CuPt-ordered GaInSb2, -1% uniaxial strain along [11-20] | DFT (PBEsol) | lattice constant a 4.468 Å | lattice constant c 21.97 Å | density 5.654 g/cm³ | mean distance to the nearest neighbour 2.689 Å | shortest distance from In to its first shell of neighbours 2.772 Å | longest distance from In to its first shell of neighbours 2.817 Å
GaNaK2P2 [Ibam, orthorhombic], -3% uniaxial strain along [010] | DFT (PBE) | lattice constant a 6.733 Å | lattice constant b 14.19 Å | lattice constant c 6.481 Å | density 2.498 g/cm³ | mean distance to the nearest neighbour 2.804 Å | shortest distance from P to its first shell of neighbours 2.475 Å [experimental value: GaNaK2P2 (Ibam): a = 6.613, b = 14.49, c = 6.401 Å (diffraction, on the paper's own axes); unstrained GaNaK2P2 (orthorhombic, Ibam): density = 2.521 g/cm³ (X-ray density)]
beta-Mg3As2 | DFT (PBEsol) | lattice constant a 4.262 Å | lattice constant c 6.679 Å | density 3.521 g/cm³ | mean distance to the nearest neighbour 2.665 Å | shortest distance from Mg to its first shell of neighbours 2.607 Å | longest distance from Mg to its first shell of neighbours 2.897 Å [experimental value: a = 4.264, c = 6.738 Å (La2O3 type); Mg3As2 (Mn2O3 type, Ia-3): density = 3.148 g/cm³]
WS3 [P4/ncc, tetragonal] | DFT (PBEsol) | lattice constant a 5.791 Å | lattice constant c 11.43 Å | density 4.851 g/cm³ | mean distance to the nearest neighbour 2.196 Å | shortest distance from S to its first shell of neighbours 2.113 Å | longest distance from S to its first shell of neighbours 2.324 Å
NbGeSb [P4/nmm, tetragonal] | DFT (PBEsol) | lattice constant a 3.698 Å | lattice constant c 8.192 Å | density 8.515 g/cm³ | mean distance to the nearest neighbour 2.735 Å | shortest distance from Ge to its first shell of neighbours 2.615 Å | longest distance from Ge to its first shell of neighbours 2.731 Å
V6OsGe [Pm-3] | DFT (PBE) | lattice constant a 4.774 Å | density 8.676 g/cm³ | mean distance to the nearest neighbour 2.435 Å | shortest distance from Ge to its first shell of neighbours 2.675 Å | longest distance from Ge to its first shell of neighbours 2.675 Å
Al3InP2As2 [Pmm2, orthorhombic], -1.6% uniaxial strain along [100] | r2SCAN meta-GGA | lattice constant a 3.941 Å | lattice constant b 4.019 Å | lattice constant c 11.46 Å | density 3.729 g/cm³ | mean distance to the nearest neighbour 2.419 Å | shortest distance from As to its first shell of neighbours 2.442 Å
PtNi3Ge4 [Cmmm], at 2 GPa | DFT (PBEsol) | lattice constant a 5.857 Å | lattice constant b 11.77 Å | lattice constant c 3.062 Å | density 10.41 g/cm³ | mean distance to the nearest neighbour 2.561 Å | shortest distance from Pt to its first shell of neighbours 2.667 Å
Fe3TiMg2O8 [C2/c, monoclinic] | PBE+U | lattice constant a 10.49 Å | lattice constant b 6.063 Å | lattice constant c 10.49 Å | β of the conventional cell 109.6 °
In4GaSb5 [Imm2], +2.4% uniaxial strain along [001] | r2SCAN meta-GGA | lattice constant a 4.542 Å | lattice constant b 22.72 Å | lattice constant c 6.624 Å | density 5.527 g/cm³ | mean distance to the nearest neighbour 2.776 Å | shortest distance from Ga to its first shell of neighbours 2.675 Å
RuZrSr3O7 [I4mm, tetragonal], at 4 GPa | r2SCAN meta-GGA | lattice constant a 4.001 Å | lattice constant c 20.53 Å | density 5.731 g/cm³ | mean distance to the nearest neighbour 2.130 Å | shortest distance from Sr to its first shell of neighbours 2.366 Å | longest distance from Sr to its first shell of neighbours 2.888 Å
Ga4InP5 [Imm2, orthorhombic] | DFT (PBE) | lattice constant a 3.953 Å | lattice constant b 19.79 Å | lattice constant c 5.596 Å | density 4.161 g/cm³ | mean distance to the nearest neighbour 2.400 Å
Cu2CsCl3 [Cmcm, orthorhombic], +0.8% biaxial strain in the (001) plane | r2SCAN meta-GGA | lattice constant a 9.888 Å | lattice constant b 12.31 Å | lattice constant c 5.228 Å | density 3.825 g/cm³ | mean distance to the nearest neighbour 2.512 Å | shortest distance from Cs to its first shell of neighbours 3.512 Å [experimental value: Cu2CsCl3 (Cmcm): a = 9.49, b = 11.88, c = 5.61 Å (diffraction, on the paper's own axes)]
Al8P7As [Pmm2, orthorhombic], +2% uniaxial strain along [010] | DFT (PBE) | lattice constant a 3.913 Å | lattice constant b 7.986 Å | lattice constant c 10.95 Å | density 2.464 g/cm³ | mean distance to the nearest neighbour 2.394 Å | shortest distance from P to its first shell of neighbours 2.384 Å
Cu2Ni3Sn2 [Cm], +2.4% biaxial strain in the (100) plane | DFT (PBE) | lattice constant a 10.50 Å | lattice constant b 4.062 Å | lattice constant c 5.403 Å | density 8.293 g/cm³ | mean distance to the nearest neighbour 2.426 Å | shortest distance from Sn to its first shell of neighbours 2.536 Å
BiSbSeTe2, nanosheet | DFT (PBEsol) | lattice constant a 4.208 Å | lattice constant b 7.307 Å | mean distance to the nearest neighbour 2.972 Å | height between the outermost atoms 7.131 Å | shortest distance from Bi to its first shell of neighbours 3.029 Å | longest distance from Bi to its first shell of neighbours 3.056 Å
Al6CuAuHf4 [C2/m, monoclinic], +0.5% biaxial strain in the (001) plane | DFT (PBEsol) | lattice constant a 8.930 Å | lattice constant b 5.280 Å | lattice constant c 9.077 Å | density 9.399 g/cm³ | mean distance to the nearest neighbour 2.708 Å | shortest distance from Al to its first shell of neighbours 2.507 Å
Ge2Sb2SeSTe3 [Cm, monoclinic], at 2 GPa | r2SCAN meta-GGA | lattice constant a 13.09 Å | lattice constant b 5.790 Å | lattice constant c 9.304 Å | density 5.808 g/cm³ | mean distance to the nearest neighbour 2.676 Å | shortest distance from S to its first shell of neighbours 2.545 Å
HfSn3O6 [P4/mmm] | DFT (PBEsol) | lattice constant a 4.096 Å | lattice constant c 8.111 Å | density 7.696 g/cm³ | mean distance to the nearest neighbour 2.197 Å | shortest distance from Hf to its first shell of neighbours 2.048 Å | longest distance from Hf to its first shell of neighbours 2.052 Å
Ni2Fe2O [Cmmm, orthorhombic] | DFT (PBEsol) | lattice constant a 6.170 Å | lattice constant b 6.599 Å | lattice constant c 2.595 Å | density 7.703 g/cm³ | mean distance to the nearest neighbour 1.966 Å | shortest distance from Ni to its first shell of neighbours 1.913 Å
Ti2ZrPb3O9 [Pmm2, orthorhombic], +1.5% biaxial strain in the (100) plane | DFT-LDA | lattice constant a 3.893 Å | lattice constant b 11.89 Å | lattice constant c 4.252 Å | density 8.035 g/cm³ | mean distance to the nearest neighbour 2.014 Å | shortest distance from Ti to its first shell of neighbours 1.761 Å
CdSiO3 [Pmn2_1, orthorhombic], at 2 GPa | DFT (PBE) | lattice constant a 3.010 Å | lattice constant b 3.951 Å | lattice constant c 10.65 Å | density 4.943 g/cm³ | mean distance to the nearest neighbour 1.743 Å | shortest distance from Cd to another atom 2.139 Å [experimental value: CdSiO3 (P21/c) at ambient pressure: density = 4.928 g/cm³]
Fe [I4/mmm, tetragonal] | DFT (PBE) | lattice constant a 2.430 Å | lattice constant c 3.700 Å | density 8.490 g/cm³ | mean distance to the nearest neighbour 2.430 Å | shortest distance from Fe to its first shell of neighbours 2.430 Å | longest distance from Fe to its first shell of neighbours 2.525 Å [experimental value: Fe (bcc, Im-3m): density = 7.874 g/cm³ (293 K)]
TiO2-II [Pbcn] | DFT (PBE) | lattice constant a 4.583 Å | lattice constant b 5.575 Å | lattice constant c 4.931 Å | density 4.211 g/cm³ | mean distance to the nearest neighbour 1.880 Å | shortest distance from O to its first shell of neighbours 1.880 Å [experimental value: a = 4.531, b = 5.501, c = 4.906 Å (powder, on the paper's own axes), density = 4.37 g/cm³ (srilankite)]
TiWO4 [I-4m2, tetragonal], at 5 GPa | DFT (PBEsol) (remark: doubtful: the cell may not be fully relaxed) | lattice constant a 3.881 Å | lattice constant c 8.400 Å | density 7.762 g/cm³ | mean distance to the nearest neighbour 1.941 Å | shortest distance from Ti to its first shell of neighbours 1.941 Å | longest distance from Ti to its first shell of neighbours 2.074 Å
PdCoSi [P-62m, hexagonal], spins ferromagnetic | DFT (PBEsol) | lattice constant a 5.952 Å | lattice constant c 3.588 Å | density 8.755 g/cm³ | mean distance to the nearest neighbour 2.327 Å
Cd2SSe [P3m1, trigonal], -0.75% uniaxial strain along [0001] | DFT (PBE) | lattice constant a 4.301 Å | lattice constant c 6.954 Å | density 5.007 g/cm³ | mean distance to the nearest neighbour 2.597 Å | shortest distance from Se to its first shell of neighbours 2.656 Å | longest distance from Se to its first shell of neighbours 2.684 Å
trigonal Te [P3121] | DFT (PBEsol) | lattice constant a 4.314 Å | lattice constant c 5.961 Å | density 6.616 g/cm³ | mean distance to the nearest neighbour 2.912 Å [experimental value: a = 4.46, c = 5.93 Å (A8), density = 6.24 g/cm³ (hexagonal-rhombohedral, metallic)]
RuIrCo [P3m1] | DFT (PBEsol) | lattice constant a 2.643 Å | lattice constant c 6.323 Å | density 15.29 g/cm³ | mean distance to the nearest neighbour 2.553 Å | shortest distance from Ir to its first shell of neighbours 2.591 Å | longest distance from Ir to its first shell of neighbours 2.683 Å
Ge2Si5C5 [Cm, monoclinic], at 8 GPa | r2SCAN meta-GGA (remark: doubtful: the cells may differ in a second way, such as a distortion that only some of them made, so their differences needn't come from the stated change) | lattice constant a 17.79 Å | lattice constant b 2.602 Å | lattice constant c 6.506 Å | density 3.889 g/cm³ | shortest distance from Si to its first shell of neighbours 1.792 Å | longest distance from Si to its first shell of neighbours 2.602 Å
Ir4YSrC4 [F222, orthorhombic] | DFT (PBEsol) | lattice constant a 6.376 Å | lattice constant b 9.314 Å | lattice constant c 9.432 Å | density 11.78 g/cm³ | mean distance to the nearest neighbour 2.158 Å
cubic TiSrO3 [Pm-3m, cubic], started as Pm-3m | DFT (PBEsol) | lattice constant a 3.896 Å | density 5.153 g/cm³ | mean distance to the nearest neighbour 2.109 Å | shortest distance from Ti to another atom 1.948 Å [experimental value: a = 3.905 Å, density = 5.12 g/cm³ (tausonite, cubic perovskite)]